{"compound": "LaCl3", "system": "sheet", "method": "HSE06", "theoretical E_gap [eV]": 6.66}
{"compound": "Au3Se2", "space_group": "P-421m", "method": "PBE", "remark": "doubtful: it includes the strain energy of another functional's geometry", "ΔHf [eV/atom]": 0.14}
{"compound": "SiGe", "space_group": "R-3m", "system": "-1% biaxial strain in the (0001) plane", "method": "SevenNet-l3i5 (machine-learned potential)", "energy relative to the unstrained structure [meV atom⁻¹]": 2.282, "average in-plane stress (tensile positive) [GPa]": -1.694}
{"compound": "tetragonal MnFe", "space_group": "P4/mmm", "method": "PBE", "remark": "doubtful", "V/N [Å³/atom]": 10.6}
{"compound": "VSe2", "system": "2D sheet, biaxial in-plane strain ε = +1.6%", "method": "PBEsol", "remark": "not the ground state", "min. optical phonon freq. at Γ (imag. as negative) [cm⁻¹]": 143.8}
{"compound": "HfCl4", "space_group": "P2/c", "system": "-1% uniaxial strain along [100]", "method": "PET-MAD-S 1.6+D3(BJ) (machine-learned potential)", "V/N [Å³/atom]": 27.1, "experiment": "unstrained HfCl4 (P2/c): volume = 27.35 Å³/atom (diffraction)"}
{"compound": "trigonal Sc2Te2ClI", "space_group": "P3m1", "method": "PET-OMAD-S+D3(BJ) (machine-learned potential)", "second-order elastic constant C44 [GPa]": 16.18, "Poisson's ratio νH in the Hill approximation": 0.247}
{"compound": "orthorhombic Dy3Fe2Si7", "space_group": "Cmmm", "method": "PBE", "lattice constant a [Å]": 4.010, "b [Å]": 24.51, "c-axis lattice parameter [Å]": 4.086}
{"compound": "orthorhombic Cd2ZnS2Se", "space_group": "Imm2", "system": "-1.6% (010) biaxial strain", "method": "PBE", "energy relative to the unstrained structure [meV atom⁻¹]": 4.083, "average in-plane stress (tensile positive) [GPa]": -1.472}
{"compound": "monoclinic IrPtGeSi", "space_group": "P21/m", "system": "uniaxially strained by -3% along [010]", "method": "MACE-MPA-0 (machine-learned potential)", "energy relative to the unstrained structure [meV atom⁻¹]": 5.793, "axial stress under uniaxial loading (tensile positive) [GPa]": -3.963}
{"compound": "InGa2As2Sb", "space_group": "Imm2", "method": "LDA", "remark": "without LO-TO splitting", "highest optical phonon frequency at Γ [cm⁻¹]": 264}
{"compound": "BaSrPd4As4", "space_group": "C2/m", "method": "PET-OMAD-S (machine-learned potential)", "ΔHf [eV/atom]": -0.77}
{"compound": "orthorhombic PtNiGeSi", "space_group": "Pmn21", "system": "uniaxially strained by +1.6% along [001]", "method": "PBEsol", "V/N [Å³/atom]": 14.2}
{"compound": "orthorhombic RuS2", "space_group": "Pnnm", "method": "PBEsol", "V/N [Å³/atom]": 15.0, "experiment": "RuS2 (Pa-3): volume = 14.72 Å³/atom (diffraction)"}
{"compound": "orthorhombic Hf3TiGe4", "space_group": "Cmmm", "method": "r2SCAN", "remark": "doubtful: it includes the strain energy of another functional's geometry", "ΔHf [eV/atom]": -0.64}
{"compound": "Ga3Al5N3As5", "space_group": "Cm", "method": "LDA", "remark": "doubtful: it includes the strain energy of another functional's geometry", "ΔHf [eV/atom]": -0.52}
{"compound": "rock-salt YN", "method": "PBE", "theoretical minimum direct band gap [eV]": 0.617, "experiment": "smallest direct gap = 1.45 eV (powder, optical absorption edge)"}
{"compound": "rhombohedral Pb2SiC", "space_group": "R3m", "method": "optB88-vdW", "DOS near EF (about ±0.2 eV) [states/eV per atom]": 0.317, "average Fermi velocity [10⁵ m/s]": 6.728}
{"compound": "HfZrTi2O8", "space_group": "C222", "system": "-1% biaxial strain in the (100) plane", "method": "PBE", "remark": "doubtful", "conduction-band effective mass [mₑ]": 0.79}
{"compound": "monoclinic MgCd2ZnO4", "space_group": "Pm", "system": "uniaxially strained by +3% along [001]", "method": "PBEsol", "remark": "doubtful", "directionally averaged hole effective mass (harmonic mean) [mₑ]": 0.352}
{"compound": "cinnabar-type HgO", "system": "+0.75% (0001) biaxial strain", "method": "GW (G₀W₀@PBE)", "theoretical minimum direct band gap [eV]": 2.268}
{"compound": "Heusler TaRu2Al", "method": "PBEsol", "Poisson's ratio νH in the Hill approximation": 0.270, "longitudinal sound velocity vl (polycrystalline) [km s⁻¹]": 6.165, "polycrystalline transverse sound velocity [km s⁻¹]": 3.460, "θD^el [K]": 471.9}
{"compound": "PtTe2", "space_group": "P-3m1", "method": "rev-vdW-DF2", "remark": "without LO-TO splitting", "highest optical phonon frequency at Γ [cm⁻¹]": 164}
{"compound": "hexagonal TaVN2", "space_group": "P-6m2", "method": "PBEsol", "ρ_calc [g/cm^3]": 11.24, "average nearest-neighbor distance ⟨dNN⟩ [Å]": 2.114, "lattice constant a [Å]": 2.840, "c-axis lattice parameter [Å]": 5.495, "average of the 6 shortest interatomic distances from the V site [Å]": 2.088}
{"compound": "rhombohedral ScAl3O6", "space_group": "R3", "method": "PBEsol", "conduction-band effective mass [mₑ]": 2.39}
{"compound": "monoclinic Ge4ScBi3Te10", "space_group": "Pm", "system": "+1.5% (001) biaxial strain", "method": "r2SCAN", "average in-plane stress (tensile positive) [GPa]": 1.300}
{"compound": "rhombohedral Hf2Zr3N5", "space_group": "R-3m", "system": "uniaxially strained by +1.2% along [1-100]", "method": "PBEsol", "average Poisson strain [%]": -0.340}
{"compound": "orthorhombic Rb2S3", "space_group": "Cmc21", "method": "PBEsol", "conduction-band effective mass [mₑ]": 0.60}
{"compound": "L12 FePd3", "method": "r2SCAN", "DOS near EF (about ±0.2 eV) [states/eV per atom]": 0.612, "average Fermi velocity [10⁵ m/s]": 3.897, "DOS spin polarization near EF [%]": -48.36, "maximum local spin moment [μB]": 3.504, "experiment": "ordered moment = 3 μB (Cu3Au (L1_2) type, ordered, for Fe, extrapolated to 0 K, neutron diffraction and magnetization)"}
{"compound": "rhombohedral NaBiSeTe", "space_group": "R3m", "method": "WC", "conduction-band effective mass [mₑ]": 0.15}
{"compound": "rock-salt NaCl", "space_group": "Fm-3m", "method": "PBE", "total (electronic + ionic) dielectric constant": 6.2, "experiment": "static permittivity = 5.9"}
{"compound": "In6P5As", "space_group": "P3m1", "method": "PET-OMat-S (machine-learned potential)", "V/N [Å³/atom]": 27.0}